With GGA-PBE, we obtain for F₃Hf₂N₃Pb₂ [Pmmm] (P = 4 GPa) a longest distance from Hf to its first shell of neighbours of 2.289 Å and a change in volume of -3.044 %.
Calculations on CuNbO3 [R-3c] (-3.6% uniaxial strain along [1-100]) with GGA-PBE yield a calculated smallest direct gap of 0.417 eV. Experiment gives unstrained CuNbO3 (C2/m) a smallest direct gap of 2.09 eV (powder, diffuse reflectance).
Calculations on GaInO₄Zn [R3m] (at the lattice parameters of GaCdInO₄) with r²SCAN yield a hole mass (harmonic mean over directions) of 1.124 m_e.
With PET-OMat-S (machine-learned potential), we obtain for As₃BiMg₆ [R3̄m] an elastic constant C44 of 19.27 GPa.
Calculations on Ta2O5 [Pmm2] (+0.8% biaxial strain in the (001) plane) with LDA yield a hole mass (harmonic mean over directions) of 1.837 m_e, an energy relative to the unstrained cell of 1.769 meV/atom and a mean in-plane stress, positive in tension of 3.260 GPa.
With optB88-vdW, we obtain for GeO₈Ti₃ [P2/m] a mean electron mass of 0.77 m_e.
With EAM (force field), we obtain for AlCuPt₂ [P4/mmm] (+3.6% strain along [001], no Poisson relaxation) (remark: doubtful: it relaxed to a cell whose proportions differ from the given one's by over 8%; without LO-TO splitting) a top optical phonon of 285 cm-1.
With GGA-PBEsol, we obtain for TaNi6Ge3Si3 [P-6m2] a volume of 12.3 Å³/atom.
With vdW-DF-cx, we obtain for Cl₈NbSb [C2/m] (P = 1 GPa) a volume of 25.4 Å³/atom.
With GGA-PBE, we obtain for Al₂GaInN₄ [P3m1] (biaxially strained by +2% in the (0001) plane) a hole mass (harmonic mean over directions) of 0.661 m_e, an energy relative to the unstrained cell of 10.21 meV/atom and a mean in-plane stress, positive in tension of 6.549 GPa.
With PW91, we obtain for B2 YRh [Pm-3m] a volume of 20.1 Å³/atom. When YRh (Pm-3m) is measured, the volume is 19.77 Å³/atom (diffraction).
Calculations on As₂Ge₂Te₅ [P3̄m1] (biaxially strained by -1% in the (0001) plane) with HSE06@PBE yield a calculated smallest direct gap of 0.647 eV.
Calculations on LaYAl2O6 [R32] (+2.4% biaxial strain in the (0001) plane, other dimensions held) with GGA-PBEsol yield a mean distance to the nearest neighbour of 2.017 Å, a shortest distance from La to its first shell of neighbours of 2.417 Å and a longest distance from La to its first shell of neighbours of 2.417 Å.
Calculations on Al₂Nb₃Ru₆Ti [P3̄m1] with GGA-PBEsol yield an energy of formation of -0.59 eV/atom.
Calculations on Li₄O₄Si [P1̄] with rigid-ion Morse (force field) yield a volume of 9.5 Å³/atom.
With LDA, we obtain for Ti2HfCN2 [P3m1] (+2% biaxial strain in the (0001) plane) a volume of 10.3 Å³/atom.
Calculations on Cu₂Ni [Fm3̄m] with GGA-PBEsol yield an energy of formation of 0.49 eV/atom.
With LDA, we obtain for tetragonal FeTe [P4/nmm] a density of states within about 0.2 eV of the Fermi level of 0.629 states/eV per atom, a mean Fermi velocity of 3.352 10⁵ m/s, a spin polarisation near the Fermi level of 30.79 % and a largest spin moment on one atom of 2.331 μB. When it is measured, the ordered moment is 2 μB (for Fe, approximate, slightly off-stoichiometric).
With GGA-PBEsol, we obtain for InNbO₄ [P4̄m2] a calculated band gap of 2.00 eV.
Calculations on ScNbO4 [P-4m2] with WC yield a calculated band gap of 1.78 eV. Experiment gives ScNbO4 (P2/c) an optical gap of 4.8 eV (from a fit with excitons, not a Tauc plot, at room temperature, by diffuse reflectance, on a powder).
With HSE06@PBE, we obtain for N₈Si₅Zr [I4̄] (at the lattice parameters of GeSi₅N₈) a calculated band gap of 4.95 eV.
With HSE06@PBE, we obtain for Ga3AlO6 [R3] (+3% biaxial strain in the (0001) plane) a calculated smallest direct gap of 4.027 eV. As measured, Al0.5Ga1.5O3 (alloy, monoclinic beta, C2/m) has a band gap of 5.15 eV (film, XPS energy loss onset).
Calculations on NbO₆Sr₂Ti [P4/mmm] with GGA-PBEsol yield a volume of 12.4 Å³/atom.
Calculations on ordered Sn₀.₇₅Ge₀.₂₅Te [R3m] with PBE0 yield a calculated band gap of 0.93 eV.